Computed values

* ordered Ta0.125Nb0.875N (space group Pmm2, no. 25), +3% uniaxial strain along [010]: PW91 N(E) within ~0.4 eV of EF 0.192 states/eV per atom
* Pb3Hg3STe5 (space group Pmmm, no. 47): vdW-DF-cx (remark: doubtful) N(E) within ~0.4 eV of EF 0.342 states/eV per atom
* intermetallic Mg7V (space group I4/mmm, no. 139): PBE N(E) within ~0.4 eV of EF 0.528 states/eV per atom, largest local spin magnetic moment μ_spin 2.496 Bohr magnetons
* MgZn2-type ScRu2, +1.5% biaxial strain in the (10-10) plane: PBEsol N(E) within ~0.4 eV of EF 1.008 states/eV per atom, strain energy per atom 4.832 meV per atom, average in-plane stress (σxx + σyy)/2 (tensile > 0) 3.504 GPa
* intermetallic BaHfNi4Al6 (space group P6/mmm, no. 191), -2.4% biaxial strain in the (0001) plane: LDA N(E) within ~0.4 eV of EF 0.541 states/eV per atom
* intermetallic TiTaAl2 (space group C2/m, no. 12): RPBE N(E) within ~0.4 eV of EF 0.629 states/eV per atom
* Ti5SnN6 (titanium tin nitride) (space group C2/m, no. 12), +1.5% biaxial strain in the (001) plane: PBE N(E) within ~0.4 eV of EF 0.495 states/eV per atom, strain energy per atom 6.730 meV per atom, average in-plane stress (σxx + σyy)/2 (tensile > 0) 6.720 GPa
* CuGa5Se8 (space group F-43m), on the lattice of CuAl5Se8: PBEsol N(E) within ~0.4 eV of EF 0.218 states/eV per atom
* W2C (space group Pbcn), -1.6% biaxial strain in the (001) plane: PBE N(E) within ~0.4 eV of EF 0.474 states/eV per atom, strain energy per atom 12.60 meV per atom, average in-plane stress (σxx + σyy)/2 (tensile > 0) -10.12 GPa
* ferberite (FeWO4) (space group P2/c): PBEsol N(E) within ~0.4 eV of EF 0.467 states/eV per atom, degree of spin polarisation around EF -99.59 %, largest local spin magnetic moment μ_spin 3.542 Bohr magnetons; vs observed: ordered moment = 4.75 μB (for Fe, 30 K, neutron powder diffraction)
* intermetallic ScTaFe4 (space group P-6m2, no. 187), no spin: PBE N(E) within ~0.4 eV of EF 1.436 states/eV per atom
* intermetallic Ta12Pt2AgAl (space group P2/m, no. 10): LAK N(E) within ~0.4 eV of EF 0.832 states/eV per atom
* ordered Ta0.125Nb0.875C (space group Fmm2, no. 42): PBE N(E) within ~0.4 eV of EF 0.740 states/eV per atom
* Ru2Co2NiSi10 (ruthenium cobalt nickel silicide) (space group Cm, no. 8): PBEsol N(E) within ~0.4 eV of EF 0.348 states/eV per atom
* Hf4Zr4C3N5 (space group Cm, no. 8), +1.8% shear strain between [100] and [010]: vdW-DF-C09 N(E) within ~0.4 eV of EF 0.261 states/eV per atom, strain energy per atom 2.602 meV per atom, shear stress 3.859 GPa
* Sb4GaAlAs6 (space group P3m1, no. 156): r²SCAN (remark: doubtful: it relaxed to a cell whose proportions differ from the given one's by over 8%) N(E) within ~0.4 eV of EF 0.250 states/eV per atom
* LaFeS3 (space group R3m), at 4.5 GPa: BLYP N(E) within ~0.4 eV of EF 0.644 states/eV per atom, largest local spin magnetic moment μ_spin 2.122 Bohr magnetons
* MnFe2Ni9 (space group Cmmm), +1.6% biaxial strain in the (001) plane: revTPSS N(E) within ~0.4 eV of EF 0.698 states/eV per atom, degree of spin polarisation around EF -43.43 %, largest local spin magnetic moment μ_spin 3.406 Bohr magnetons
* CoNi2Si6 (cobalt nickel silicide) (space group Cmcm, no. 63): LDA (remark: doubtful) N(E) within ~0.4 eV of EF 0.152 states/eV per atom
* ordered W0.5Mo0.5N (space group C2/m, no. 12), +0.8% uniaxial strain along [010]: vdW-DF-cx N(E) within ~0.4 eV of EF 0.443 states/eV per atom
* Co3Ni5B4 (space group Amm2), -3% biaxial strain in the (001) plane: rSCAN N(E) within ~0.4 eV of EF 0.684 states/eV per atom, degree of spin polarisation around EF -44.60 %, largest local spin magnetic moment μ_spin 1.373 Bohr magnetons
* Ga3B3N5As (space group P3m1, no. 156), -0.8% biaxial strain in the (0001) plane: r²SCAN+D4 (remark: doubtful) N(E) within ~0.4 eV of EF 0.106 states/eV per atom
* NbTi3O8 (niobium titanium oxide) (space group P2/m, no. 10), +4.5% shear strain between [010] and [001]: r²SCAN (remark: doubtful) N(E) within ~0.4 eV of EF 0.330 states/eV per atom
* Ta4C3Si (space group P6_3/mmc, no. 194): r²SCAN N(E) within ~0.4 eV of EF 0.346 states/eV per atom, modulus of rigidity (Hill average) 152.2 GPa, Hill Young's modulus EH 386.8 GPa, C11 433.2 GPa, C12 196.6 GPa, C13 212.2 GPa